## Cd2HgSSe2 (#44), (100) slab, t_film = 8.5 Å
DFT-PBEsol results
calculated smallest direct gap: 1.087 eV

## BaClBr (#129), (100) slab, t_film = 9.9 Å
DFT-PBEsol results
calculated smallest direct gap: 4.620 eV

## Sc2AlN3 (Cmcm), (001) surface, 8.7 Å film
DFT-PBEsol results
calculated smallest direct gap: 0.579 eV

## GeO2, (001) film, about 9 Å thick
DFT-PBE results
calculated smallest direct gap: 0.503 eV

## In2SeS (#8), atomically thin sheet, 1 ML
PBE+D3(BJ) results
calculated smallest direct gap: 1.839 eV

## low cristobalite (SiO2), (100) slab, t_film = 10.2 Å
PBE0@PBE results
calculated smallest direct gap: 4.923 eV
observed: bulk SiO2 (P42/mnm): optical gap 8.75 eV (single crystal, 290 K, optical absorption threshold)

## CdSnO3 (Pnma), (001) surface, 8.3 Å film
r²SCAN+D3(BJ) results
calculated smallest direct gap: 1.103 eV
observed: bulk CdSnO3 (Pnma): band gap 3.0 eV (powder)

## LiInO2 (I41/amd), (100) surface, 6.5 Å film
HSE06@PBE results
calculated smallest direct gap: 3.524 eV

## CdS, (110) slab, roughly 10 Å in thickness, outermost S sites occupied by Se
HSE06@PBE results
calculated smallest direct gap: 2.246 eV

## LaYO3 (R32), (10-10) surface, 3.5 Å film
r²SCAN+D3(BJ)-ATM results
calculated smallest direct gap: 3.871 eV

## W2S3Se (#6), atomically thin sheet, 2 monolayers
vdW-DF-cx results
calculated smallest direct gap: 1.732 eV

## brucite MgH2O2 (#164), atomically thin sheet, 3 monolayers
PBE0@PBE results
calculated smallest direct gap: 5.675 eV

## Ag4BrClI2 (#107), atomically thin sheet, 2 monolayers
DFT (LDA) results
calculated smallest direct gap: 1.161 eV

## Cd2ZnTe3 (#156), (11-20) slab, t_film = 9.2 Å
rev-vdW-DF2 results
calculated smallest direct gap: 1.331 eV

## BiSbTe3 (#10), atomically thin sheet, 1 ML
PBE0@PBE results
calculated smallest direct gap: 1.967 eV

## Ge2Sb2S5 (#164)
rev-vdW-DF2 results
calculated smallest direct gap: 0.395 eV

## InAlN2 (#122), (110) slab, t_film = 10.1 Å
DFT-PBEsol results
calculated smallest direct gap: 1.093 eV
observed: Al0.5In0.5N (alloy, wurtzite, P63mc): optical gap 2.56 eV (film, sputtered on sapphire, degenerate n-type 10^20-10^21 cm-3, Burstein-Moss shifted)

## Mg2CdZnO4 (#99)
DFT-PBE results
calculated smallest direct gap: 2.168 eV

## BN (P-6m2)
DFT (LDA) results
calculated smallest direct gap: 4.291 eV
observed: BN (hexagonal (layered), P63/mmc): smallest direct gap 6.42 eV (film, 300 K, photocurrent excitation spectroscopy)

## LiCuS (#131), (101) slab, t_film = 12.7 Å
HSE06+D4 results
calculated smallest direct gap: 2.167 eV

## ScSbSe2Te (#160), atomically thin sheet, 1 ML
HSEsol results
calculated smallest direct gap: 1.771 eV

## CdMgCl4 (C2/m), sheet, 2 layers
PBE0 results
calculated smallest direct gap: 6.265 eV

## CdZn4Se3Te2 (R3m), (11-20) surface, 8.3 Å film
optB88-vdW results
calculated smallest direct gap: 1.868 eV

## CdZnS2 (#160)
DFT-PBE results
calculated smallest direct gap: 1.337 eV

## β-TaNO (#14), (001) slab, t_film = 7.7 Å
PBE0@PBE results
calculated smallest direct gap: 3.917 eV
observed: bulk TaNO (P21/c): smallest direct gap 2.67 eV (powder, optical)

## InCl (#63), (100) slab, t_film = 4.3 Å
HSE06@PBE results
calculated smallest direct gap: 3.295 eV

## Ca4P2O (I4/mmm), (100) surface, 8.9 Å film
DFT-PBEsol results
calculated smallest direct gap: 0.873 eV

## HfSnO4 (#65), (010) slab, t_film = 10.4 Å
DFT-HSE06 results
calculated smallest direct gap: 2.943 eV

## orthorhombic GeS (Pnma), sheet, 3 layers
r²SCAN+rVV10 results
calculated smallest direct gap: 1.576 eV
observed: bulk GeS (Pnma): smallest direct gap 1.6 eV (single crystal, room-temperature absorption)

## wurtzite AlP, (10-10) slab, t_film = 16.8 Å
DFT-HSE06 results
calculated smallest direct gap: 2.691 eV
observed: bulk AlP (F-43m): smallest direct gap 3.6 eV (298 K, at zone centre)

## ScAlN2, (110) slab, slab thickness ca. 8 Å, Miller indices {100} referred to the underlying cubic lattice
RPBE results
calculated smallest direct gap: 1.386 eV

## orthorhombic-I HfO2 (Pbca)
DFT-HSE06 results
calculated smallest direct gap: 5.639 eV
observed: HfO2 (phase not stated): smallest direct gap 5.9 eV